Crystal, Space group, Case, Theory, Result, expt.
WSe₂, -, two-dimensional (2D) nanosheet, LDA, VBM depth below vacuum 5.36 eV, -
ordered W₀.₅Mo₀.₅S₂, #187, -, rVV10, computed VBM–CBM gap 0.85 eV, "W0.5Mo0.5S2 (alloy, P63/mmc): band gap = 1.4 eV (photoluminescence at ambient conditions)"
ScInGa₂O₆, #146, 1/1 SL, PBEsol, average electron effective mass 0.29 m_0, -
TaWMo₄, #67, 2/2 SL, PBEsol, average volume per atom 15.7 Å3/atom, -